First-principles data

orthorhombic RhAlBeSe4 in Imma, no. 74 by DFT-r2SCAN → volume 19 Å3/atom
BN in P42/mmc by DFT-r2SCAN → volume 12 Å3/atom [lab value: BN (F-43m): volume = 5.91 Å³/atom (diffraction)]
monoclinic Ta2AgKSi4O14 in P2_1, no. 4 by DFT-r2SCAN → volume 13 Å3/atom
tetragonal Sn2InLi in P4/mmm, no. 123 by DFT-r2SCAN → volume 24 Å3/atom
Ca2Zr7O16 in P1 by DFT-r2SCAN → volume 12 Å3/atom
monoclinic Y3CN in C2/m, no. 12 by DFT-r2SCAN → volume 19 Å3/atom
beta-pyrochlore W2CsO6 by DFT-r2SCAN → volume 15 Å3/atom
triclinic Ni8Ca3LiO16 in P1, no. 1 by DFT-r2SCAN → volume 9 Å3/atom
orthorhombic Mn3Ba4O10 in Cmce, no. 64 by r2SCAN+U → volume 14 Å3/atom
tetragonal CuHf in P4/nmm, no. 129 by DFT-r2SCAN → volume 17 Å3/atom
orthorhombic Al2SmC2 in Pnma, no. 62 by DFT-r2SCAN → volume 13 Å3/atom
LaBi2 in Cmce by DFT-r2SCAN → volume 34 Å3/atom